Relaxed structures from a DFT study of Ni on In's site in InP (F-43m)

They can include metastable forms and reference structures, such as a clean host or a free molecule. Learned potentials proposed many of the starting structures, and made any amorphous part.

A periodic cell (In26NiP27, net moment 1 μB), relaxed in DD-RSH-CAM:
54
Lattice="-8.8286 0 8.8286 0 8.8286 8.8286 -8.8286 8.8286 0" pbc="T T T"
P -4.413 4.396 4.415
P -7.345 7.345 4.411
P -10.289 10.295 4.406
In -5.89 5.878 5.892
In -8.82 8.827 5.879
In -11.764 11.771 5.892
P -4.408 7.347 7.349
P -7.356 4.379 7.358
P -10.294 7.349 7.363
P -13.25 10.295 7.367
P -7.353 10.296 7.355
P -10.297 13.246 7.359
Ni -8.836 0.068 8.823
In -8.829 5.865 8.828
In -11.778 8.827 8.837
In -5.878 8.829 8.823
In -8.826 11.781 8.83
In -14.741 11.745 8.873
In -11.731 14.764 8.852
P -16.235 10.205 10.249
P -10.21 16.266 10.214
P -10.299 4.378 10.302
P -13.246 7.344 10.312
P -7.362 7.349 10.295
P -10.301 10.297 10.303
P -4.401 10.297 10.292
P -13.233 13.248 10.29
P -7.356 13.247 10.304
In -17.61 11.746 11.744
In -8.853 14.763 11.736
In -11.731 17.647 11.734
In -11.763 5.879 11.768
In -8.835 8.829 11.778
In -14.726 8.855 11.759
In -11.777 11.785 11.776
In -5.892 11.769 11.767
In -14.71 14.719 11.775
P -13.244 10.292 13.242
P -10.291 13.25 13.232
P -13.241 16.195 13.244
P -10.306 7.347 13.25
P -7.367 10.296 13.256
P -16.195 13.248 13.252
In -11.762 8.856 14.723
In -14.709 11.785 14.71
In -8.875 11.753 14.737
In -11.775 14.719 14.711
In -17.63 14.765 14.754
In -14.753 17.648 14.754
P -10.257 10.218 16.228
P -13.252 13.251 16.196
P -16.27 16.267 16.277
In -11.748 11.752 17.612
In -14.751 14.762 17.635
